DFT results

ordered W0.75Mo0.25Se2 (space group P-6m2), -1% biaxial strain parallel to (0001) / GFN1-xTB (tight binding) / electron effective mass: 0.80 m_e
TaW3 (space group Ama2), +0.75% uniaxial strain along [001] / EAM (force field) / volume: 17.1 Å³/atom
Sr4HfMn3O12 (space group Cmmm) / r2SCAN meta-GGA / largest spin moment on one atom: 2.860 μB
TiSnS4 (space group P3m1), under 2 GPa pressure / GLLB-SC / electron effective mass: 0.69 m_e
InGaAlN3 (space group Cm) / r2SCAN meta-GGA / volume: 12.3 Å³/atom
ordered W0.75Mo0.25ZrSi2 (space group Pm) / DFT-LDA / density of states within about 0.4 eV of the Fermi level: 0.565 states/eV per atom
GeBiInTe4 (space group P2) / DFT-LDA / volume: 31.6 Å³/atom
ordered Ge0.5Si0.5O2 (space group Cmmm), -1% biaxial strain parallel to (001) / PET-OMat-S (machine-learned potential) (remark: without LO-TO splitting) / highest zone-center phonon: 857 cm-1
TaNbSb2O10 (space group Pm), +1.2% biaxial strain in the (001) plane / GGA-PBEsol / theoretical band gap: 0.62 eV
GaSb (space group P4/mmm), at 3 GPa / GGA-PBEsol / change in volume: -4.762 %
LaYCu2Sb4 (space group P4mm), uniaxial strain ε = -2.4% along [100] / MACE-MPA-0 (machine-learned potential) / volume: 24.0 Å³/atom
Al4As3Bi (space group P3m1) / SevenNet-l3i5+D3(BJ) (machine-learned potential) / elastic constant C44: 19.05 GPa / Poisson's ratio (Hill average): 0.332 / longitudinal speed of sound in a polycrystal: 4.468 km/s / transverse speed of sound in a polycrystal: 2.242 km/s / elastic Debye temperature: 256.5 K
Rb2Ni3S4 (space group Fmmm) / WC / formation energy: -0.82 eV/atom
Ag2TaSbO6 (space group R-3) / LAK (remark: doubtful) / electron effective mass: 0.47 m_e
NiSb (nickel antimonide) (space group Fm-3m) / GGA-PBEsol / density of states within about 0.2 eV of the Fermi level: 0.628 states/eV per atom / mean Fermi velocity: 8.830 10⁵ m/s / energy relative to the P63/mmc structure: 293.5 meV/atom
ZrAg5Sn2 (space group Pmm2), +1% biaxial strain parallel to (100) / GGA-PBEsol / volume: 19.0 Å³/atom
Ga3Al2BN6 (space group Cm) / GGA-PBEsol / hole mass (harmonic mean over directions): 0.776 m_e
zinc-blende copper(I) chloride (space group F-43m), -0.75% biaxial strain parallel to (110) / GGA-PBEsol (remark: without LO-TO splitting) / highest zone-center phonon: 195 cm-1 [measured: unstrained CuCl (F-43m): highest zone-centre phonon = 173 cm⁻¹ (single crystal, 80 K, Raman)]
NaAg3I4 (space group P-43m) / GGA-PBEsol (remark: without LO-TO splitting) / highest zone-center phonon: 160 cm-1
Cs2O (cesium oxide) (space group Pnma) / SevenNet-l3i5+D3(BJ) (machine-learned potential) / volume: 31.5 Å³/atom [measured: Cs2O (R-3m): volume = 33.10 Å³/atom (diffraction)]
InAl5P6 (space group Cm) / PET-OMat-S (machine-learned potential) / lowest optical phonon at the zone centre (negative if imaginary): 60.24 cm⁻¹
WO3 (space group P4/nmm) / DFT-LDA / lowest optical phonon at the zone centre (negative if imaginary): -153.6 cm⁻¹
HfS2 (hafnium disulfide) (space group Pa-3) / vdW-DF2 / theoretical band gap: 0.55 eV [measured: HfS2 (CdI2-type layered hexagonal, P-3m1): band gap = 2.01 eV (single crystal, 300 K, optical absorption)]
RuMoN2 (space group R-3m) / PET-OMat-S (machine-learned potential) (remark: without LO-TO splitting) / highest zone-center phonon: 487 cm-1